{"compound": "zirconium mononitride (ZrN)", "space_group": "#189", "system": "under biaxial strain of +2.4% in the (0001) plane", "method": "r2SCAN-L", "density of states within about 0.2 eV of the Fermi level [states/eV per atom]": 0.698, "energy relative to the unstrained cell [meV/atom]": 19.73, "mean in-plane stress, positive in tension [GPa]": 10.13}
{"compound": "AuC4N3", "space_group": "#46", "method": "HSE06+D3", "volume [Å³/atom]": 16.9}
{"compound": "LaScCu2O4", "space_group": "#164", "method": "GGA-PBEsol", "energy of formation [eV/atom]": -2.26}
{"compound": "Sc4Te3SeS3", "space_group": "#5", "method": "DFT-LDA", "remark": "doubtful: it includes the strain energy of another functional's geometry", "energy of formation [eV/atom]": -1.55}
{"compound": "C54 TiGe2", "space_group": "Fddd", "system": "-1% biaxial strain in the (001) plane", "method": "HSE", "density of states within about 0.2 eV of the Fermi level [states/eV per atom]": 0.279, "energy relative to the unstrained cell [meV/atom]": 2.051, "mean in-plane stress, positive in tension [GPa]": -2.204}
{"compound": "Zr4PdAu", "space_group": "#97", "system": "cell parameters taken from Zr4PdCu", "method": "r²SCAN", "remark": "without LO-TO splitting", "top optical phonon [cm-1]": 259}
{"compound": "SrSnTe2", "space_group": "R-3m", "method": "mBEEF", "theoretical smallest direct gap [eV]": 1.502}
{"compound": "gallium(III) phosphide (GaP)", "space_group": "#187", "method": "GFN1-xTB (tight binding)", "volume [Å³/atom]": 19.5, "lab value": "GaP (F-43m): volume = 20.24 Å³/atom (diffraction)"}
{"compound": "Tl4H4Te3Se", "space_group": "P1", "method": "PBEsol+D3(BJ)", "remark": "doubtful: it includes the strain energy of another functional's geometry", "energy of formation [eV/atom]": 0.05}
{"compound": "NbTeS", "space_group": "#10", "method": "DFT-LDA", "remark": "doubtful: it includes the strain energy of another functional's geometry", "energy of mixing from NbTe2 and NbS2 in the P-3m1 structure [meV/atom]": -10.47}
{"compound": "K3Cd2Cl7", "space_group": "#139", "method": "GGA-PBEsol", "remark": "without LO-TO splitting", "top optical phonon [cm-1]": 252}
{"compound": "Nb4Mo", "space_group": "#87", "method": "GGA-PBEsol", "remark": "without LO-TO splitting", "top optical phonon [cm-1]": 226}
{"compound": "SrMgCu2Zn2", "space_group": "P-3m1", "method": "GGA-PBEsol", "energy of formation [eV/atom]": -0.15}
{"compound": "HfSeH2", "space_group": "#160", "method": "MACE-MPA-0 (machine-learned potential)", "elastic constant C44 [GPa]": 67.23, "Poisson's ratio (Hill average)": 0.153, "longitudinal speed of sound in a polycrystal [km/s]": 4.487, "transverse speed of sound in a polycrystal [km/s]": 2.872, "elastic Debye temperature [K]": 411.7}
{"compound": "NaMgAsO4", "space_group": "#82", "method": "r²SCAN", "mean electron mass [m_e]": 0.48}
{"compound": "antifluorite potassium sulphide", "system": "+3% strain applied along the [111] axis", "method": "GW (G₀W₀@LDA)", "theoretical smallest direct gap [eV]": 4.235}
{"compound": "c-zirconium(IV) nitride", "system": "under biaxial strain of +1% in the (001) plane", "method": "HSE", "lowest optical phonon at the zone centre (negative if imaginary) [cm⁻¹]": 125.3}
{"compound": "AgGaSe2O8", "space_group": "C2/m", "method": "HSE", "theoretical smallest direct gap [eV]": 3.399}
{"compound": "CdInPSe", "space_group": "#160", "method": "GGA-PBEsol", "energy of formation [eV/atom]": -0.37}
{"compound": "LiBeAs", "space_group": "P63/mmc", "method": "HSE03", "theoretical band gap [eV]": 0.00}
{"compound": "Sc2Ga3AlN6", "space_group": "#65", "method": "GGA-PBEsol", "lowest optical phonon at the zone centre (negative if imaginary) [cm⁻¹]": 124.2}
{"compound": "Na2AgTlCl6", "space_group": "#146", "method": "GGA-PBEsol", "remark": "doubtful", "static permittivity": 10.2}
{"compound": "CsAuTe", "space_group": "#63", "method": "r²SCAN", "mean electronic relative permittivity": 4.510, "long-wavelength refractive index (mean over directions)": 2.124}
{"compound": "Sr3VPO8", "space_group": "R3m", "system": "at 10 GPa", "method": "r²SCAN", "lowest optical phonon at the zone centre (negative if imaginary) [cm⁻¹]": 35.49}
{"compound": "TaW4Mo", "space_group": "#35", "method": "r²SCAN", "electron-phonon coupling constant λ": 0.231, "electrons' mean free path at 300 K [nm]": 18.92}
{"compound": "chromium monoboride (CrB)", "space_group": "#63", "method": "revTPSS", "density of states within about 0.2 eV of the Fermi level [states/eV per atom]": 0.651, "mean Fermi velocity [10⁵ m/s]": 3.435}
{"compound": "Li2YAlSeS3", "space_group": "#6", "method": "evGW0@r2SCAN", "theoretical smallest direct gap [eV]": 3.236}
{"compound": "NbCoMo4", "space_group": "#65", "method": "r²SCAN", "volume [Å³/atom]": 15.4}
{"compound": "orthorhombic ruthenium diboride", "method": "r²SCAN", "density of states within about 0.2 eV of the Fermi level [states/eV per atom]": 0.192, "Drude plasma energy (mean over directions) [eV]": 3.671, "resistivity times mean free path, ρλ (mean over directions) [10⁻¹⁶ Ω m²]": 19.50}
{"compound": "Na2Li2HfO4", "space_group": "#12", "method": "r2SCAN+D3(BJ)-ATM", "mean electronic relative permittivity": 3.011, "long-wavelength refractive index (mean over directions)": 1.735}
{"compound": "Ti6In2N", "space_group": "#225", "method": "HSE", "density of states within about 0.2 eV of the Fermi level [states/eV per atom]": 1.018}
{"compound": "TaMo2AlB8", "space_group": "#191", "method": "PET-OMAD-S (machine-learned potential)", "remark": "without LO-TO splitting", "top optical phonon [cm-1]": 877}